Compound, Symmetry, System, expt., Method, Remark, Volume [Å³/atom]
KLiS2Sn, No. 12, -, -, DFT-PBEsol, -, 25.9
Ga2STe2, No. 44, at 4 GPa, -, PET-MAD-S 1.6 (machine-learned potential), -, 25.8
InLa6Sn3, No. 25, -, -, HISS, doubtful: it relaxed to a cell whose proportions differ from the given one's by over 8%, 33.6
nickel(II) sulfide (NiS), No. 225, -, NiS (R3m): volume = 13.96 Å³/atom (diffraction), HISS, -, 12.7